Task: estimate the DFT (PBEsol) result for pyrite-type SnO2 (Pa-3).
Answer: incompressibility 212 GPa
Experimentally, it has a bulk modulus of 252 GPa (powder, multi-anvil X-ray diffraction).

Q: What does DFT (PBEsol) give for YPb3 (Pm-3m)?
A: The incompressibility is 57 GPa.

Q: What does PET-OMat-S (machine-learned potential) give for ReMoO6 (P6/mmm)?
A: The incompressibility is 166 GPa.

Task: estimate the DFT (PBE) result for InAlPAs (Pmm2).
Answer: incompressibility 64 GPa

Task: estimate the EAM (force field) result for CoCu (P-6m2).
Answer: incompressibility 141 GPa

Task: estimate the DFT (PBE) result for Cr (Im-3m).
Answer: incompressibility 268 GPa
When it is measured, the bulk modulus is 162 GPa (bcc, polycrystal).

Task: estimate the r2SCAN+D3(BJ) result for In4P3As (Cm).
Answer: incompressibility 68 GPa

Q: What does SevenNet-0 (machine-learned potential) give for CdZn4O5 (I-4m2)?
A: The incompressibility is 122 GPa.